First-principles data

Formula & Symmetry & observed & Functional & Bulk modulus [GPa] \\
\hline
Cs2GeTe3 & C2/m, No. 12 & - & r2SCAN+rVV10 & 11 \\
LiBiO2(OH)2 & P21/c, No. 14 & - & r2SCAN+D4 & 68 \\
Li2MgSnSe4 & P21 & - & r2SCAN+rVV10 & 34 \\
calcium tantalum oxide (CaTa2O6) & P42/mnm, No. 136 & - & r²SCAN & 189 \\
silver telluride (Ag2Te) & Fd-3m, No. 227 & Ag2Te (monoclinic beta-Ag2Te, P21/c): bulk modulus = 66.48 GPa (powder, 300 K, high-pressure XRD) & r2SCAN+rVV10 & 57 \\
CsPd14AgBS2 & P3, No. 143 & - & r²SCAN & 68 \\
sodium strontium gallium oxide (NaSrGaO3) & Pna21, No. 33 & - & r²SCAN & 69 \\
Li11Mg6Al15As4Se8S20 & P-42m, No. 111 & - & r²SCAN & 51 \\
RbAsSeS5 & Pmn21, No. 31 & - & r2SCAN+rVV10 & 12 \\
fluorite-type NiSi2 & - & - & r²SCAN & 163 \\
lanthanum hafnium nitride (La2HfN3) & P-3m1, No. 164 & - & r²SCAN & 169 \\
CsC7Bi3 & Pc, No. 7 & - & r²SCAN & 47 \\